crystal	symmetry	theory	calculated bandgap energy [eV]	lab value
K$_5$La$_4$Si$_4$O$_{16}$F	No. 82	HSE06	6.92	-
NaScS$_2$	No. 141	HSE06	2.50	-
CsCdScSe$_3$	No. 63	HSE06	2.62	-
sodium stannite (Na$_2$SnO$_2$)	No. 60	HSE06	2.77	-
BaSr$_2$TiO$_5$	No. 71	r2SCAN	3.18	-
potassium trichloride (KCl$_3$)	No. 165	DD-r2SCANH	4.99	-
Na$_2$YbCdSb$_2$	No. 26	HSE06	0.83	-
Al$_4$Si$_4$C$_7$	No. 166	HSE06	1.63	-
BaIBr	Pnma	r2SCAN+rVV10	3.87	band gap 5.58 eV (measured exciton peak)
beta-cristobalite silica	No. 122	r2SCAN	6.55	SiO2 (phase not stated): band gap 9.0 eV (indirect)
LiBaBiTe	No. 129	r2SCAN+rVV10	0.00	-
CsNaHfF$_6$	No. 186	r2SCAN+rVV10	7.84	-
CsGeIBr$_2$	No. 144	HSE06	1.56	-
Si3Cl4F4	Cc	HSE06	2.91	-
Na$_2$Ca$_2$Br$_3$Cl$_3$	No. 146	r2SCAN	5.48	-
TlBaScBr$_6$	No. 4	r2SCAN+rVV10	3.32	-